Simulation summary

the Nb-Pt compound NbPt3 (Pm-3m) (biaxial ε_∥ = -0.5%, (001) plane) was studied in HSE06, where its average volume per atom equals 15 Å³ per atom. In the lab, unstrained NbPt3 (P21/m) shows a volume of 15.35 Å³/atom (diffraction).
Within r2SCAN+SOC, La4Pd3O8 (lanthanum palladium oxide) (I4/mmm) (+1.6% biaxial strain parallel to (001), zero out-of-plane strain) is found to have an average DOS within approximately ±0.4 eV of the Fermi level of 0.153 states/eV per atom.
Within r2SCAN+D3(BJ), HgB2C8As8 (P-3m1) (remark: without LO-TO splitting) is found to have a top zone-centre optical mode of 1293 1/cm.
Within r2SCAN-L, palladium (Fm-3m) is found to have a calculated band-gap energy of 0.0 eV. As measured, Pd (Fm-3m) has a band gap of 0 eV (a metal, no gap).
Within LDA, CuAgHgSnS4 (I-4) (+2.25% biaxial strain in the (001) plane) is found to have an average volume per atom of 22 Å³ per atom.
In3Ga2N5 (indium gallium nitride) (I-4m2) was studied in PBEsol (remark: doubtful: two programs disagree under PBEsol), where its formation enthalpy equals -0.2 eV atom⁻¹.
ZnCd3Se3Te (Cm) was studied in MACE-MPA-0 (machine-learned potential), where its lowest zone-centre optic mode frequency (negative when imaginary) equals 32.89 1/cm.
Within HSE06, CoPt2NiSi2 (cobalt platinum nickel silicide) (R3m) is found to have an average volume per atom of 13 Å³ per atom.
Within r2SCAN+SOC, the Ti-Ag-Ga compound TiAgGa (Amm2) (at the lattice parameters of ScAgGa) is found to have an average DOS within approximately ±0.4 eV of the Fermi level of 0.824 states/eV per atom.
the Ru-Rh-In-Ga compound Ru2Rh4In5Ga (I4mm) was studied in r²SCAN, where its average volume per atom equals 16 Å³ per atom.
BaPdAlSi2 (I4mm) was studied in PET-OMAD-S (machine-learned potential), where its bulk modulus K equals 76 GPa.
Within PBEsol, In3AgAs2Se2 (P-4m2) is found to have a lowest zone-centre optic mode frequency (negative when imaginary) of 29.94 1/cm.
Within r²SCAN, Fe2BaSi2N (I4/mmm) is found to have a net magnetization of 0.6 μB/atom.
Within MACE-MPA-0 (machine-learned potential), the Ta-Pt-Al compound Ta2PtAl3 (R-3m) is found to have a formation enthalpy of -0.6 eV atom⁻¹.
Within r2SCAN+D3(BJ), Cd6TeS5 (Cm) is found to have a mean distance between the Cd site and its first-shell neighbors of 2.600 Å.
Within vdW-DF2, MgY2Zn (P4/mmm) is found to have a formation enthalpy of -0.3 eV atom⁻¹.
Within r2SCAN+rVV10, the Lu-Ni-Al compound LuNi4Al (F-43m) is found to have a formation enthalpy of -0.5 eV atom⁻¹.
CuLuOS (R-3m) was studied in DD-RSH-CAM, where its calculated lowest direct bandgap equals 3.337 eV.
Within SevenNet-0 (machine-learned potential), PdKO6Br (P312) is found to have a formation enthalpy of -0.3 eV atom⁻¹.
Within rev-vdW-DF2, In2B3P3As2 (R3m) is found to have an average DOS within approximately ±0.2 eV of the Fermi level of 0.284 states/eV per atom.
Within PBEsol+D3(BJ), cubic CsO4Cl is found to have a calculated lowest direct bandgap of 5.760 eV.
CoBi2O6 (P-31m) (+1.6% uniaxial strain along [0001]) was studied in SevenNet-l3i5 (machine-learned potential), where its lowest zone-centre optic mode frequency (negative when imaginary) equals 40.82 1/cm.
Bi4As2Se3 (P-3m1) (-3% axial strain in the [1-100] direction) was studied in r2SCAN+D3(BJ), where its average volume per atom equals 28 Å³ per atom.
AuGdSTe (R-3m) was studied in HSE06+D3(BJ), where its maximum spin magnetic moment on a single atom equals 7.043 μB.
Within r²SCAN, RuPtP (F-43m) is found to have a bulk resistivity at room temperature of 5 μΩ·cm.
NbWMoMn (Imm2) was studied in PBEsol+DMFT, where its maximum PM-phase persistent d-shell moment equals 0.242 μB, its largest instantaneous d-shell magnetic moment equals 1.959 μB and its m*/m_band equals 1.178.
Within PET-OMAD-S (machine-learned potential), MgCuAl (Imma) is found to have a lowest zone-centre optic mode frequency (negative when imaginary) of 69.91 1/cm.
Within LDA (VWN), the Ba-Zn-Cd compound Ba4ZnCd (Cmmm) is found to have an average DOS within approximately ±0.2 eV of the Fermi level of 1.077 states/eV per atom.
the Ti-Ni-In compound TiNiIn (P6_3/mmc) was studied in r²SCAN, where its average volume per atom equals 16 Å³ per atom.
Within MACE-MPA-0 (machine-learned potential), CaMnCr4Se8 (calcium manganese chromium selenide) (F-43m) is found to have a lowest zone-centre optic mode frequency (negative when imaginary) of 76.25 1/cm.
Within PBEsol, PbIrF6 (R-3) (remark: without LO-TO splitting) is found to have a top zone-centre optical mode of 593 1/cm.
Ga4NP3 (P-4m2) was studied in PBEsol, where its formation enthalpy equals -0.3 eV atom⁻¹.